First-principles data

| formula | space group | system | functional | remark | result | experiment |
|---|---|---|---|---|---|---|
| CoRu3Ni2Si3 | I-4m2, No. 119 | - | PET-OMat-S (machine-learned potential) | - | average volume per atom 14.0 Å³ per atom | - |
| HfNiGe2Si2 | F222, No. 22 | under an applied pressure of 4.5 GPa | PET-OMat-S (machine-learned potential) | - | average volume per atom 15.0 Å³ per atom | - |
| B2 AlRu | Pm-3m | - | PBEsol | - | E_f -0.62 eV per atom | formation enthalpy -124.1 kJ/mol (powder, direct synthesis calorimetry) |
| GaFe3O6 | R3, No. 146 | at the lattice parameters of InFe3O6 | revPBE | - | highest spin moment of any atom 3.764 μB | - |
| Mn3ZnC | Pm-3m, No. 221 | AFM, alternating (111) planes | PBEsol | - | density 7.470 g/cm^3; ⟨dNN⟩ 2.040 angstrom | - |
| La2FeAlO6 | R-3 | -1.5% uniaxial strain along [0001] | SevenNet-0 (machine-learned potential) | - | average volume per atom 11.7 Å³ per atom | - |
| ScAl3O6 | P-3m1, No. 164 | under an applied pressure of 12 GPa | PBE | - | CBM effective mass 1.87 m₀ | - |
| PbHfS3 | Pm-3m, No. 221 | - | PBE | - | average volume per atom 24.3 Å³ per atom | PbHfS3 (Pnma): volume 23.40 Å³/atom (diffraction) |
| rubidium graphite (RbC8) | P6/mmm, No. 191 | (0001) in-plane biaxial strain of +3% | PBE+D3(BJ) | - | electronic DOS in a window of about ±0.2 eV centered on the Fermi energy 0.242 states/eV per atom | - |
| STO (SrTiO3) | P4mm, No. 99 | (001) in-plane biaxial strain of +0.8% | PBEsol | - | total energy per atom referenced to zero strain 1.725 meV atom⁻¹; direction-averaged in-plane stress σip (positive for tension) 2.840 GPa | - |
| Nb2CO2 | - | two-dimensional structure, biaxial in-plane strain ε = +2% | r2SCAN | - | electronic DOS in a window of about ±0.2 eV centered on the Fermi energy 0.190 states/eV per atom; total energy per atom referenced to zero strain 15.79 meV atom⁻¹; average in-plane stress (tensile positive) 7.329 N/m | - |
| In2BSb3 | P-3m1, No. 164 | (11-20) in-plane biaxial strain of +2% | PET-OMAD-S (machine-learned potential) | - | total energy per atom referenced to zero strain 4.228 meV atom⁻¹; direction-averaged in-plane stress σip (positive for tension) 1.433 GPa | - |
| GeSi5 | Imm2 | at 6 GPa | PET-OMat-S (machine-learned potential) | without LO-TO splitting | ω_max(Γ) 530 cm-1 | - |
| AgMoP2Se6 | C2, No. 5 | - | r2SCAN+rVV10 | - | average volume per atom 23.9 Å³ per atom | - |
| tantalum phosphide (TaP) | I4_1md, No. 109 | - | PBE | - | bulk modulus K 205 GPa | bulk modulus 225 GPa (synchrotron XRD in a diamond anvil cell) |
| Ca2TiRuO6 | Pmm2 | - | revTPSS | doubtful | DOS spin polarization near EF 24.64 %; highest spin moment of any atom 0.493 μB | - |
| ZrSnO4 | C2, No. 5 | (001) in-plane biaxial strain of +1.5%, no out-of-plane cell relaxation | PBEsol | - | CBM effective mass 0.77 m₀ | - |
| Ag3CuCo2Sn2 | Pm, No. 6 | at the lattice parameters of Ag3CuPd2Sn2 | vdW-DF-cx | - | net spin moment 0.22 Bohr magnetons per atom | - |
| Pd3Cd3Sb2 | Pm | - | revTPSS | doubtful: it includes the strain energy of another functional's geometry | E_f -0.27 eV per atom | - |
| cadmium(II) bromide (CdBr2) | - | two-dimensional structure, at the lattice parameters of CdCl2 | PET-MAD-S 1.6 (machine-learned potential) | without LO-TO splitting | ω_max(Γ) 188 cm-1 | - |
| Ga2NAs | P-4m2, No. 115 | at the lattice parameters of Ga2NP | PBEsol | - | ⟨dNN⟩ 2.086 angstrom; average nearest-neighbor distance at the 4-coordinate As site 2.323 angstrom | - |
| yttrium tantalate (YTaO4) | Cmmm, No. 65 | - | SCAN | - | hole eff. mass (directional harmonic avg.) 2.292 m₀ | - |
| BaCuRuAs2 | I-4m2, No. 119 | under uniaxial strain of +1% in the [001] direction | PBE | - | electronic DOS in a window of about ±0.2 eV centered on the Fermi energy 0.745 states/eV per atom; total energy per atom referenced to zero strain 0.301 meV atom⁻¹; uniaxial normal stress (compression negative) 0.444 GPa | - |
| Sr4Sn3 | I-43d, No. 220 | - | PET-OMat-S (machine-learned potential) | - | bulk modulus K 31 GPa | - |